Computed values

Within HSE06, tetragonal NiPrSi (P4/nmm, tetragonal) is found to have a calculated band gap of 0.0 eV.
Within TPSS, hexagonal CsPZn (P-6m2, hexagonal) is found to have a calculated band gap of 0.8 eV.
Within r2SCAN0+SOC, TeO3 (R-3c) (-1.5% biaxial strain in the (11-20) plane) is found to have a calculated band gap of 4.2 eV. In experiments on unstrained TeO3 (VF3-type rhombohedral (phase I, beta-TeO3), R-3c), the band gap is 3.25 eV (powder).
cubic mercury(II) oxide (Pm-3n, cubic) (using the CdO cell parameters) was studied in PBE0 (remark: doubtful: the k-mesh, or the interpolation on it, may be too coarse), where its calculated band gap equals 0.7 eV. Experiment gives unstrained HgO (Pnma) a band gap of 2.2 eV (at an unstated temperature).